Computed values

Within rev-vdW-DF2, PbAs in P-3m1, no. 164 is found to have an average DOS within approximately ±0.2 eV of the Fermi level of 0.390 states/eV per atom, a mean carrier speed at the Fermi energy of 6.002 10⁵ m/s and an E − E(C2/m) of 118.6 meV atom⁻¹. MnPtGa2 in P4/mmm, no. 123 was studied in DFT (LDA) (remark: not the ground state), where its average DOS within approximately ±0.2 eV of the Fermi level equals 0.557 states/eV per atom, its mean carrier speed at the Fermi energy equals 3.720 10⁵ m/s, its degree of spin polarisation around EF equals -41.38 % and its highest spin magnetic moment among all atomic sites equals 2.277 μ_B. Within DFT (r2SCAN), TaTi2W3Al2 in C2, no. 5 is found to have an average DOS within approximately ±0.2 eV of the Fermi level of 1.028 states/eV per atom. CeLi2Au3 in P4/mmm, no. 123 was studied in hybrid DFT (HSE06), where its average DOS within approximately ±0.2 eV of the Fermi level equals 0.495 states/eV per atom. MgYAg2 in P4/mmm, no. 123 was studied in optB88-vdW, where its average DOS within approximately ±0.2 eV of the Fermi level equals 0.619 states/eV per atom and its mean carrier speed at the Fermi energy equals 5.314 10⁵ m/s. LaLuCu2Ni2 in P-3m1, no. 164 was studied in revTPSS, where its average DOS within approximately ±0.2 eV of the Fermi level equals 0.613 states/eV per atom. Within DFT (r2SCAN), Ga3Sb2 in R-3m, no. 166 is found to have an average DOS within approximately ±0.2 eV of the Fermi level of 0.437 states/eV per atom. Mn3Ge in Pm-3n, no. 223 was studied in DFT (r2SCAN), where its average DOS within approximately ±0.2 eV of the Fermi level equals 0.545 states/eV per atom, its degree of spin polarisation around EF equals -48.49 % and its highest spin magnetic moment among all atomic sites equals 3.733 μ_B. Measurements on Mn3Ge (P63/mmc) find an ordered moment of 2.5 μB (for Mn, roughly, at 100 K, by neutron diffraction, on a powder). Within DFT-PBEsol, Hg2Cd2S3Te in P4mm is found to have an average DOS within approximately ±0.2 eV of the Fermi level of 0.179 states/eV per atom. Y3RuSn3Ge2 in P-62m, no. 189 (+0.75% uniaxial strain along [1-100]) was studied in SG4, where its average DOS within approximately ±0.2 eV of the Fermi level equals 0.537 states/eV per atom. Within DFT (r2SCAN), V3MoAl2C2 in P3m1, no. 156 is found to have an average DOS within approximately ±0.2 eV of the Fermi level of 0.543 states/eV per atom. W5V2 in I4/mmm, no. 139 was studied in LAK, where its average DOS within approximately ±0.2 eV of the Fermi level equals 0.519 states/eV per atom.